DFT results

formula; symmetry; method; remark; result; experiment
matlockite-type PbBrF; -; PBE0; -; "lattice constant a 4.163 Å; unit-cell parameter c 7.939 Å"; a = 4.18, c = 7.59 Å
orthorhombic GeS; Pnma; revPBE+D3; D3 may have made this false; "lattice constant a 10.692 Å; b lattice parameter 3.688 Å; unit-cell parameter c 4.366 Å"; a = 10.44, b = 3.65, c = 4.3 Å (diffraction, on the paper's own axes)
Li2In2SiSe6; Cc; HSE06+D3; -; "lattice constant a 12.471 Å; b lattice parameter 7.179 Å; unit-cell parameter c 12.441 Å; beta 110.32 deg"; a = 12.621, b = 7.379, c = 12.58 Å (single crystal, 296 K, single-crystal diffraction, on the paper's own axes)
CoPt3; Pm-3m; PBE+D3; -; lattice constant a 3.843 Å; a = 3.84 Å (L1_2)
alpha-Ta5Si3; I4/mcm; MS2; -; "lattice constant a 6.493 Å; unit-cell parameter c 11.822 Å"; a = 6.516, c = 11.873 Å (α, Cr5B3 type)
Ag6Mo10O33; P-1; GGA-PBEsol; it relaxed far from the starting structure; "lattice constant a 7.498 Å; b lattice parameter 8.673 Å; unit-cell parameter c 11.444 Å; interaxial angle alpha 73.64 deg; beta 75.44 deg; lattice angle γ 72.63 deg"; -
Cs5P5Se12; P-4; vdW-DF3-opt2; -; "lattice constant a 13.754 Å; unit-cell parameter c 7.509 Å"; a = 13.968, c = 7.546 Å (292 K, diffraction)
Tl-2212 (Tl2Ba2CaCu2O8); -; vdW-DF2; -; "lattice constant a 3.961 Å; unit-cell parameter c 30.814 Å"; a = 3.855, b = 3.855, c = 29.318 Å
BaNd2Ti3O10; P21/m; r²SCAN+D4; it relaxed far from the starting structure; "lattice constant a 7.678 Å; b lattice parameter 7.606 Å; unit-cell parameter c 14.433 Å; beta 97.59 deg"; -
monoclinic TaNi3; -; r²SCAN; -; "lattice constant a 4.497 Å; b lattice parameter 5.070 Å; unit-cell parameter c 8.554 Å; beta 100.85 deg"; a = 4.532, b = 5.125, c = 8.632 Å (quoted cell, on the paper's own axes)
o-LuFeO3; -; HSE06+D3; -; "lattice constant a 5.519 Å; b lattice parameter 7.518 Å; unit-cell parameter c 5.173 Å"; a = 5.547, b = 7.565, c = 5.213 Å (diffraction, on the paper's own axes)
Na2Ti2As2O; I4/mmm; GGA-PBEsol; -; "lattice constant a 4.021 Å; unit-cell parameter c 15.238 Å"; a = 4.07, c = 15.288 Å
BaSn5; P6/mmm; r²SCAN; -; "lattice constant a 5.414 Å; unit-cell parameter c 7.216 Å"; a = 5.37, c = 7.097 Å (hexagonal, single crystal, 300 K, single-crystal X-ray diffraction)
titanite (CaTiSiO5); C2/c; HSE; -; "lattice constant a 6.596 Å; b lattice parameter 8.679 Å; unit-cell parameter c 7.043 Å; beta 114.01 deg"; -
Ca4LaO(BO3)3; Cm; r²SCAN+rVV10; -; "lattice constant a 8.120 Å; b lattice parameter 15.989 Å; unit-cell parameter c 3.615 Å; beta 101.39 deg"; a = 8.168, b = 16.081, c = 3.63 Å (X-ray diffraction, on the paper's own axes)
PbVO3Cl; Pnma; rVV10; -; "lattice constant a 10.154 Å; b lattice parameter 5.325 Å; unit-cell parameter c 7.201 Å"; a = 10.03, b = 5.273, c = 7.173 Å (295 K, powder X-ray diffraction, on the paper's own axes)